First-principles data

PBEsol gives Li<sub>2</sub>ScMnSe<sub>4</sub> (P2/m) a density of electronic states g(E) within roughly 0.4 eV on either side of the Fermi level of 0.236 states/eV per atom, a spin polarization near the Fermi level of 75.97 % and a highest spin moment of any atom of 3.751 Bohr magnetons.
SOGGA predicts that Zr<sub>2</sub>Pt<sub>3</sub>S<sub>5</sub>Se<sub>5</sub> (P3m1) has a computed energy gap between occupied and unoccupied states of 0.052 eV.
LDA predicts that a nanosheet of NbTi<sub>2</sub>Mo<sub>2</sub>S<sub>10</sub> (Cm) (2 layers) has a density of electronic states g(E) within roughly 0.2 eV on either side of the Fermi level of 0.542 states/eV per atom.
r2SCAN+D3(BJ)-ATM gives a Bi substitutional on Se (site 3 of 3) in Cd<sub>5</sub>ZnS<sub>3</sub>Se<sub>3</sub> (R3) (1 in 12) a cell spin magnetic moment of 1 Bohr magnetons and a highest spin moment of any atom of 0.277 Bohr magnetons.
HSE06 gives InSiO<sub>3</sub> (P-31m) a volume per atom of 13.5 Å3/atom.
r2SCAN predicts that Ba2La2Zr3TiN10 (I4mm) has a density ρ of 5.917 g/cm³, an average nearest-neighbor distance ⟨d<sub>NN</sub>⟩ of 2.210 Å, a unit-cell parameter a of 5.819 Å, a lattice parameter c of 16.81 Å, an avg. distance from Ti to its 5 NNs of 2.019 Å and an avg. distance from Zr to its 5 NNs of 2.137 Å.
r2SCAN predicts that the (100) facet of BaAg<sub>2</sub>Ge<sub>2</sub> (I4/mmm) (6.8 Å film) has a specific surface energy of 0.85 J m⁻².
optPBE-vdW predicts that W3MoC4 (P-6m2) (remark: doubtful: it includes the strain energy of another functional's geometry) has a formation enthalpy of -0.21 eV/atom.
HSE06 predicts that the (110) facet of L10 VPt (13.2 Å film) (remark: doubtful: it includes the strain energy of another functional's geometry) has a specific surface energy of 2.99 J m⁻².
r2SCAN predicts that a Mn substitutional on Zn in Cd<sub>3</sub>ZnS<sub>3</sub>Te (Cm) (1 in 4) has a computed maximum bandgap in the neighbourhood of the Fermi energy of 0.741 eV and a computed energy gap between occupied and unoccupied states of 0.741 eV.
HSE06 gives Ca<sub>4</sub>ZnCu<sub>5</sub>Al<sub>2</sub> (Amm2) a formation enthalpy of -0.19 eV/atom.
HSE06 predicts that a neutral Mg antisite on the Ir site in MgIrPtZn (F-43m) (32-atom cell) has a density of electronic states g(E) within roughly 0.4 eV on either side of the Fermi level of 0.175 states/eV per atom.
HISS gives WMnPd<sub>14</sub> (P4/mmm) (remark: doubtful: the cells may be in different spin or electronic states, so their differences needn't come from the stated change) a density of electronic states g(E) within roughly 0.4 eV on either side of the Fermi level of 0.498 states/eV per atom and a spin polarization near the Fermi level of -23.14 %.
HSE06 gives the (10-11) facet of SrMg<sub>2</sub>P<sub>2</sub>O<sub>8</sub> (P-3) (11.8 Å film) an average nearest-neighbor distance ⟨d<sub>NN</sub>⟩ of 1.665 Å, a film thickness measured between the outermost atomic centers of 10.51 Å and a closest atom–atom distance of 1.509 Å.
r2SCAN predicts that a neutral native Os interstitial in NbOsSb (F-43m) (24-atom cell) has a maximum atomic displacement in the host lattice of 0.091 Å.
HSE06 predicts that the (100) surface of MoAs2 (Cmc21) (9.7 Å film) (remark: doubtful: it includes the strain energy of another functional's geometry) has a specific surface energy of 2.06 J m⁻².
r2SCAN predicts that the (100) facet of Ca<sub>2</sub>CuF<sub>8</sub> (C2/m) (4.4 Å film) has an average nearest-neighbor distance ⟨d<sub>NN</sub>⟩ of 1.976 Å, a film thickness measured between the outermost atomic centers of 2.486 Å and a closest atom–atom distance of 1.753 Å.
rev-vdW-DF2 predicts that NiAu<sub>3</sub>As<sub>8</sub> (R-3) has a density of electronic states g(E) within roughly 0.4 eV on either side of the Fermi level of 0.417 states/eV per atom.
MS1 predicts that an In substitutional on Ag in AgAlO<sub>2</sub> (Pna2<sub>1</sub>) (1 in 8) has a computed maximum bandgap in the neighbourhood of the Fermi energy of 1.114 eV and a computed energy gap between occupied and unoccupied states of 1.114 eV. Experimentally, undoped AgAlO2 (Pna21) has a band gap of 2.95 eV (powder).
PET-OMAD-S (machine-learned potential) gives the (100) facet of Ti<sub>5</sub>WGe<sub>2</sub>Si<sub>2</sub> (Cmmm) (3.5 Å film) a specific surface energy of 1.96 J m⁻².
PET-OMat-S (machine-learned potential) gives Hf2TiGa2 (P4/mbm) a wavenumber of the lowest-lying optical phonon at the Brillouin zone centre (negative if imaginary) of 70.06 cm⁻¹.
PET-OMat-S (machine-learned potential) gives the (11-20) facet of Hf<sub>2</sub>AlN MAX phase (7.9 Å film) a specific surface energy of 1.92 J m⁻².
rev-vdW-DF2 gives VSn<sub>2</sub>TaTe<sub>5</sub>Se<sub>3</sub> (Pm) a volume per atom of 27.3 Å3/atom.
PBEsol predicts that a neutral native In interstitial in Au<sub>9</sub>AgIn<sub>2</sub> (P4/mmm) (24-atom cell) has a density of electronic states g(E) within roughly 0.4 eV on either side of the Fermi level of 0.311 states/eV per atom.
r2SCAN+SOC gives the (001) facet of ZrPtGe (Pnma) (7.7 Å film) a specific surface energy of 2.14 J m⁻².
r2SCAN gives the (100) surface of CrRu2 (C2/m) (9.3 Å film) an average nearest-neighbor distance ⟨d<sub>NN</sub>⟩ of 2.479 Å, a film thickness measured between the outermost atomic centers of 7.752 Å and a closest atom–atom distance of 2.418 Å.
r2SCAN+SOC predicts that the (001) facet of TaRh<sub>2</sub> (Pnma) (16.5 Å film) has an electron work function of 4.24 eV.
r2SCAN+rVV10 predicts that a neutral Se antisite on the Te site (site 1 of 3) in Pt<sub>3</sub>SSe<sub>2</sub>Te<sub>3</sub> (Cm) (27-atom cell) has a density of electronic states g(E) within roughly 0.4 eV on either side of the Fermi level of 0.267 states/eV per atom.
HISS predicts that the (100) surface of SrCuMnGe2 (I-4m2) (6.3 Å film) (remark: doubtful: it includes the strain energy of another functional's geometry) has a specific surface energy of 1.23 J m⁻².
r2SCAN+SOC gives KBaBi (P63/mmc) (remark: doubtful: the gap is so narrow that the bands may be inverted) a hole effective mass (harmonic mean over directions) of 0.097 m₀.
r2SCAN+D3(BJ) gives the (100) surface of BaAgCuSb2 (P4/nmm) (4.7 Å film) a density of electronic states g(E) within roughly 0.2 eV on either side of the Fermi level of 0.409 states/eV per atom.
r2SCAN gives the (001) facet of LaCrF<sub>6</sub> (Fm-3m) (12.6 Å film) a magnetic moment of 0.38 μ_B/atom.